Simulation summary

| compound | space group | case | experimental value | functional | remark | result |
|---|---|---|---|---|---|---|
| tetragonal PbSeSn4Te4 | #107 | (110) facet, 12.8 Å thick film | - | r2SCAN meta-GGA | - | valence band maximum below the vacuum level 4.3 eV |
| β-InSe | P63/mmc | sheet, 3 layers | - | PBEsol+D3 | - | valence band maximum below the vacuum level 5.5 eV |
| trigonal ordered HfS0.5Se1.5 | #156 | Bi at the S position (BiS), 1/4 substitution | - | DFT (PBEsol) | doubtful | net magnetic moment of the simulation cell (spin only) 0.444 Bohr magnetons; maximum local spin moment 0.249 Bohr magnetons |
| orthorhombic AgCuPtZn | #25 | (110) facet, 6.7 Å thick film | - | r2SCAN+D3(BJ)-ATM+SOC | - | DOS within ~0.2 eV of E_F 0.393 states/eV per atom |
| tetragonal ordered Rb0.5K0.5Br0.5I0.5 | #123 | Ba at the Rb position (BaRb), x_Ba = 12.5% | - | DFT (PBE) | doubtful | net magnetic moment of the simulation cell (spin only) 0.340 Bohr magnetons; maximum local spin moment 0.006 Bohr magnetons |
| tetragonal ordered Ba0.25Ca0.75FCl | #107 | - | - | PET-MAD-S 1.6 (machine-learned potential) | - | K_0 48 GPa |
| CoFe | - | (110)-cut slab, ca. 10 Å thick | - | DFT (PBE) | - | net magnetic moment μ 2.2 Bohr magnetons per atom |
| TiSe2 | - | Bi substituting for Ti in a sheet, 8.33% Bi | - | DFT (PBE) | - | electron work function 5.3 eV |
| rhombohedral GaS | #166 | Cl at the S position (ClS), biaxial ε_∥ = +2.4% on (0001), doping level 1/32 | - | PBE+D3(BJ) | - | cell length a 3.703 Å; unit-cell edge length c 22.67 Å; ⟨d⟩ from the doped site to its 3 NNs 2.558 Å; lattice volume change on a per-atom basis -0.193 % |
| cubic InNb6Sn | #200 | neutral In on the Sn site (InSn), 32-atom supercell, referenced to the pure elements | - | RPBE | doubtful: it includes the strain energy of another functional's geometry | E_form 0.8 eV |
| NiAs-type CrSe | - | - | volume 17.97 Å³/atom (diffraction) | CHGNet 0.3.0 (machine-learned potential) | not the ground state | V/N 19 A^3/atom |
| monoclinic ordered Al0.25Ga0.75P0.25As0.5Sb0.25 | #8 | - | - | PET-OMat-S (machine-learned potential) | - | formation energy from the elements -0.3 eV/atom |
| trigonal Ga3Pt2 | #164 | - | - | DFT (PBEsol) | - | DOS within ~0.2 eV of E_F 0.228 states/eV per atom |
| TaNb3AsP3 | Cm | O substituting for P (site 3 of 3), 1 in 9 | - | r2SCAN+D3(BJ)-ATM | doubtful: it includes the strain energy of another functional's geometry | ΔE_sub -0.2 eV |
| monoclinic AgAl3 | #12 | (001) facet, 9.9 Å thick film | - | DFT (PBE) | - | average nearest-neighbor distance 2.699 Å; height difference between the highest and lowest nuclei in the film 8.240 Å; min. internuclear distance 2.666 Å |
| monoclinic ordered Ga0.6Al0.4P0.6As0.4 | #8 | Ni at the Al position (NiAl) (next to 1 As and 3 P), 1/6 substitution | - | r2SCAN meta-GGA | - | cell length a 12.93 Å; lattice parameter b 3.917 Å; unit-cell edge length c 9.532 Å; ⟨d⟩ from the doped site to its 4 NNs 2.279 Å; lattice volume change on a per-atom basis -1.282 % |
| monoclinic Ge2Ni3PtSi2 | #6 | - | - | DFT (PBE) | - | formation energy from the elements -0.4 eV/atom |
| orthorhombic BaGeO3 | - | (001) facet, 19.3 Å thick film | - | DFT-LDA | - | valence band maximum below the vacuum level 5.5 eV |
| rhombohedral InSeTeY | #160 | - | - | HSE06 hybrid DFT | - | calculated lowest direct bandgap 1.625 eV |
| monoclinic ordered Ge0.5Si2.5N4 | #6 | Se at the N position (SeN) (site 8 of 8), 1/16 substitution | - | DFT-LDA | doubtful: it includes the strain energy of another functional's geometry | ΔE_sub 7.4 eV |
| cubic BiK2O6Ta | #225 | - | - | WC | doubtful: the cell and its end members may not have kept one structure | alloy formation enthalpy from the Pm-3m parent compounds KTaO3 and KBiO3 2.213 meV/atom |
| GdCo5 | P6/mmm | Lu substituting for Gd, 1 in 6 | - | PET-OMat-S (machine-learned potential) | not the ground state | ΔE_sub -0.3 eV |
| orthorhombic ordered Sn0.5Ge0.5O2 | #65 | (010) facet, 6.6 Å thick film | - | DFT (PBEsol) | - | valence band maximum below the vacuum level 7.7 eV |
| W2Mo2S3Se5 | P3m1 | - | - | HSEsol | - | calculated largest energy gap near the Fermi level 1.115 eV; calculated highest occupied to lowest unoccupied eigenvalue gap 1.115 eV |
| Hf2SnS6 | - | neutral S vacancy (next to 1 Hf and 2 Sn) in a sheet, 27-atom cell | - | DFT (PBEsol) | doubtful | E_vac − E_CBM 5.4 eV |
| monoclinic PtSnTe4 | #10 | neutral Te on the Pt site (TePt), 24-atom supercell, referenced to the pure elements | - | SCAN | doubtful: it includes the strain energy of another functional's geometry | E_form 1.7 eV |
| orthorhombic ordered WSi1.5Ge0.5 | #38 | (010) facet, 4.6 Å thick film | - | optB86b-vdW | doubtful: it includes the strain energy of another functional's geometry | surface energy γ 2.3 J/m^2 |
| B1 LaS | - | - | a = 5.842 Å (NaCl type), density 5.61 g/cm³ (cubic, 298 K) | DFT (PBE) | - | cell length a 5.878 Å; D_calc 5.592 g cm⁻³; average nearest-neighbor distance 2.939 Å; avg. distance from La to its 6 NNs 2.939 Å |
| MnP-type IrSi | Pnma | (100) surface, 8.4 Å film | - | r2SCAN meta-GGA | - | DOS within ~0.2 eV of E_F 0.582 states/eV per atom |
| monoclinic CNNb4 | #11 | (010) facet, 9.3 Å thick film | - | DFT (PBEsol) | - | DOS within ~0.2 eV of E_F 0.756 states/eV per atom |
| In2AlAs3 | P3m1 | (11-20) surface, 4.3 Å film | - | MACE-MPA-0 (machine-learned potential) | - | surface energy γ 0.4 J/m^2 |
| orthorhombic MoTi | #65 | - | - | r2SCAN meta-GGA | doubtful: it includes the strain energy of another functional's geometry | formation energy from the elements -0.1 eV/atom |